Computed values

When Mg$_{6}$Zn$_{2}$GaN in P4/mmm is calculated with DFT-PBE, the ρ is 2.873 g/cm³, the average nearest-neighbor distance is 2.435 Å, the unit cell dimension a is 4.768 Å, the unit-cell parameter c is 9.159 Å and the avg. NN distance at the Ga site (6 neighbors) is 2.440 Å.
When ordered HgGaSe$_{1.5}$Te$_{0.5}$ in P3m1 is calculated with DFT (LDA), the formation energy per atom is -0.21 eV atom⁻¹.
When MnZrO$_{3}$ in R3c is calculated with DFT-PBEsol (remark: not the ground state), the V/N is 12.0 A^3/atom.
When PtPd$_{2}$NiSi$_{4}$ in Pm ((001) in-plane biaxial strain of -2%) is calculated with DFT-PBEsol, the average DOS within approximately ±0.2 eV of the Fermi level is 0.301 states/eV per atom.
When Ba$_{2}$SrPbO in P4/mmm ((001) in-plane biaxial strain of +3.6%) is calculated with DFT-PBE, the unit cell dimension a is 5.704 Å, the unit-cell parameter c is 5.139 Å, the ρ is 5.815 g/cm³, the average nearest-neighbor distance is 2.936 Å, the distance from lead to the closest atom in its first coordination shell is 3.839 Å and the maximum distance from Pb to its first-shell neighbors is 4.033 Å.
When chromium(III) nitride (CrN) in I4/mmm (-4.5% biaxial strain in (001), no Poisson relaxation) is calculated with DFT-PBEsol, the average DOS within approximately ±0.4 eV of the Fermi level is 0.762 states/eV per atom, the maximum local spin moment is 1.801 μB and the average in-plane normal stress (+ tensile, − compressive) is -42.66 GPa. In the lab, unstrained CrN (phase not stated) shows an ordered moment of 2.36 μB (for Cr, 4.2 K, low-temperature distorted phase, neutron diffraction).
When Ba2CuTe3 in P-6 is calculated with PW91, the average DOS within approximately ±0.2 eV of the Fermi level is 0.965 states/eV per atom.
We ran DFT (r2SCAN) on Co$_{5}$Ni$_{2}$Cu in P3m1 (lattice fixed to that of Co$_{5}$Ag$_{2}$Cu) and found that its net spin moment is 1.36 Bohr magnetons per atom.
When CuAu-ordered Ga$_{0.5}$Al$_{0.5}$N is calculated with DFT-PBE, the formation energy per atom is -0.92 eV atom⁻¹.
We ran SevenNet-0 (machine-learned potential) on Ta$_{5}$NbN$_{6}$ in P$\bar{6}$ and found that its formation energy per atom is -0.97 eV atom⁻¹.
When aluminium orthophosphate (AlPO$_{4}$) in P2$_{1}$ ((010) in-plane biaxial strain of -1.5%) is calculated with HSE06@PBE, the computed E$_{g}$ is 7.29 eV. Experiment gives unstrained AlPO4 (phase not stated) an optical gap of 8.1 eV.
We ran r2SCAN+rVV10 on monoclinic indium(II) selenide ((001) in-plane biaxial strain of +2.4%) (remark: without LO-TO splitting) and found that its highest optical phonon frequency at Γ is 209 cm⁻¹. In experiments on unstrained InSe (γ (3R), R3m), the highest zone-centre phonon is 225 cm⁻¹ (single crystal, A1 nonpolar mode, Raman scattering).
We ran DFT-PBE on zinc aluminum selenide (ZnAl$_{2}$Se$_{4}$) in I$\bar{4}$ (-2% [001] uniaxial strain) and found that its unit cell dimension a is 5.668 Å, its unit-cell parameter c is 10.76 Å, its ρ is 4.180 g/cm³, its average nearest-neighbor distance is 2.430 Å, its distance from aluminum to the closest atom in its first coordination shell is 2.417 Å and its maximum distance from Al to its first-shell neighbors is 2.426 Å. Experimentally, unstrained ZnAl2Se4 (I-4) has a density of 4.37 g/cm³ (direct experimental density, not x-ray). Experimentally, unstrained ZnAl2Se4 (chalcopyrite type, I-4) has a = 5.5 Å.
We ran DFT (r2SCAN) on a free-standing 2D crystal of lead monoselenide (PbSe) (remark: doubtful) and found that its electron affinity χ is 4.35 eV.
When Sn$_{6}$SiC$_{5}$ in Cm is calculated with DFT (LDA), the average DOS within approximately ±0.4 eV of the Fermi level is 0.247 states/eV per atom.
When CoPdPt$_{2}$Ni$_{4}$ in Pmmm is calculated with SevenNet-l3i5 (machine-learned potential), the V/N is 12.7 A^3/atom.
When HfWN$_{2}$ in P$\bar{6}$m2 is calculated with WC (remark: doubtful: it includes the strain energy of another functional's geometry), the formation energy per atom is -1.30 eV atom⁻¹.
When ordered W$_{0.5}$Mo$_{0.5}$O$_{3}$ in P4mm ((001) in-plane biaxial strain of -2.4%) is calculated with PET-OMat-S (machine-learned potential) (remark: without LO-TO splitting), the highest optical phonon frequency at Γ is 1041 cm⁻¹.
When ordered Sn$_{0.1}$Ge$_{0.7}$Si$_{0.2}$ in R3m (+2.25% biaxial strain in (0001), no Poisson relaxation) is calculated with DFT-PBE, the average nearest-neighbor distance is 2.498 Å, the distance from silicon to the closest atom in its first coordination shell is 2.442 Å and the maximum distance from Si to its first-shell neighbors is 2.528 Å.
We ran DFT-PBEsol on CrTiCN in P4/mmm (remark: not the ground state; doubtful: it includes the strain energy of another functional's geometry) and found that its formation energy per atom is -0.76 eV atom⁻¹.
When GeTi$_{3}$O$_{8}$ in P312 (-3% [0001] uniaxial strain) is calculated with DFT-PBEsol, the unit cell dimension a is 5.860 Å, the unit-cell parameter c is 18.48 Å, the ρ is 2.080 g/cm³, the average nearest-neighbor distance is 1.769 Å, the distance from germanium to the closest atom in its first coordination shell is 1.731 Å and the maximum distance from Ge to its first-shell neighbors is 1.742 Å.
We ran DFT-PBE on BaPbZr$_{2}$O$_{6}$ in P4/mmm (remark: doubtful: it includes the strain energy of another functional's geometry) and found that its formation energy per atom is -2.83 eV atom⁻¹.
When tantalum monophosphide (TaP) in P$\bar{6}$2m is calculated with vdW-DF-cx, the average DOS within approximately ±0.2 eV of the Fermi level is 0.353 states/eV per atom.
When titanium orthosilicate (TiSiO$_{4}$) in F$\bar{4}$3m (at 1.5 gigapascals) is calculated with DFT-PBEsol, the V/N is 20.2 A^3/atom.
When ordered WS$_{1.5}$Se$_{0.5}$ in P3m1 ((0001) in-plane biaxial strain of +0.5%) is calculated with GW (G₀W₀@PBE) (remark: doubtful), the computed E$_{g}$ is 1.28 eV.
When HfWO5 in I4mm is calculated with AM05 (remark: doubtful), the hole effective mass m$_{h}$* harmonically averaged over directions is 1.522 m0.
When diantimony trisulfide (Sb$_{2}$S$_{3}$) in C2/m is calculated with PET-OMAD-S+D3(BJ) (machine-learned potential), the V/N is 21.8 A^3/atom. Measurements on Sb2S3 (Pnma) find a volume of 24.41 Å³/atom (diffraction).
When baddeleyite-type titanium(IV) oxide in P2$_{1}$/c is calculated with vdW-DF-C09, the formation energy per atom is -3.39 eV atom⁻¹. Experiment gives TiO2 (phase not stated) a formation enthalpy of -944.7 kJ/mol (298 K).
We ran DFT-PBEsol on ErNbMo$_{4}$ in F$\bar{4}$3m and found that its unit cell dimension a is 7.513 Å, its ρ is 10.09 g/cm³, its average nearest-neighbor distance is 2.807 Å, its distance from niobium to the closest atom in its first coordination shell is 3.114 Å and its maximum distance from Nb to its first-shell neighbors is 3.253 Å.
We ran GW (G₀W₀@PBE) on argutite (germanium(IV) oxide) ((001) in-plane biaxial strain of -1%) and found that its computed lowest direct band-gap energy E$_{dir}$ is 3.773 eV. In experiments on unstrained GeO2 (rutile, P42/mnm), the band gap is 4.68 eV (10 K, optical absorption).
When IrCoGe in P63/mmc is calculated with optB88-vdW, the average DOS within approximately ±0.2 eV of the Fermi level is 0.697 states/eV per atom.
When dipotassium monosulfide (K$_{2}$S) in Pnma is calculated with HSE06@PBE, the computed E$_{g}$ is 3.42 eV.